Simulation summary

compound; space group; system; experiment; method; VBM depth below vacuum [eV]
(010) Cd1 Mg2 O4 Zn1 surface; Cm, #8; 8.4 Å film; -; WC; 5.5
(010) As1 Ga4 P2 Sb1 surface; Cm, #8; 8.0 Å film; -; DFT (LDA); 5.1
(11-20) As1 Ga2 N1 surface; P3m1, #156; 3.6 Å film; -; DFT (r2SCAN); 5.5
(100) tetragonal SrHfO3 surface; -; 11.4 Å film; -; DFT-PBEsol; 6.1
(001) Cl1 K1 O4 surface; Pnma, #62; 3.7 Å film; -; DFT-PBE; 7.3
(010) La2 O1 S2 surface; Pnma, #62; 6.1 Å film; -; DFT-PBEsol; 4.9
(11-20) alpha-NaAlO2 surface; -; 7.2 Å film; -; optB86b-vdW; 5.0
In2GaP3; I-4m2; (100) surface, 8.1 Å film; -; PBEsol+D3(BJ); 5.1
(001) BC8 Si surface; -; 10.0 Å film, hydrogen-capped; -; optB86b-vdW; 4.5
(11-20) rhombohedral perovskite LaGaO3 surface; -; 11.1 Å film; -; DFT-PBEsol; 6.3
In2 N5 Sc3; -; (100) slab, about 9 Å thick ({211} on the underlying cubic axes); -; DFT-PBEsol; 3.7
(10-10) Mg2 S3 Se3 Sn1 Zn3 surface; P31m, #157; 6.0 Å film; -; DFT (LDA); 5.1
Mg1 Se2 Zn1; -; (11-20) slab, about 8 Å thick, with Te for the outermost Se; -; DFT-PBEsol; 5.9
(100) alpha-PbO2-type GeO2 surface; -; 4.4 Å film; -; DFT-PBE; 8.0
(11-20) C2 Si1 Ti1 surface; P3m1, #156; 8.1 Å film; -; DFT (LDA); 4.6
MgZnSSe; P3m1; (11-20) surface, 12.1 Å film; -; DFT (LDA); 6.1
(010) Al2 In2 N3 P1 surface; Cm, #8; 8.8 Å film; -; DFT-PBEsol; 5.4
3C-SiC; F-43m; (110) surface, 10.9 Å film, hydrogen-capped; -; optB88-vdW; 5.3
(11-20) Pb1 S1 Se1 Sn1 surface; R3m, #160; 8.4 Å film; -; hybrid DFT (HSE06); 4.8
Sc2YN3; I4/mmm; (110) surface, 4.6 Å film; -; DFT-PBE; 2.7
(11-20) β-CuCl surface; -; 3.7 Å film; -; DFT-PBEsol; 4.9
(11-20) Al1 As3 Ga2 surface; P3m1, #156; 4.0 Å film; -; DFT (LDA); 5.4
Mg3P2; Pn-3m; (111) surface, 13.9 Å film; -; PBE0@PBE; 5.0
orthorhombic GeSe; -; 2D slab, 4 layers; GeSe (orthorhombic layered, Pnma): ionisation energy 5.48 eV (XPS); rev-vdW-DF2; 4.7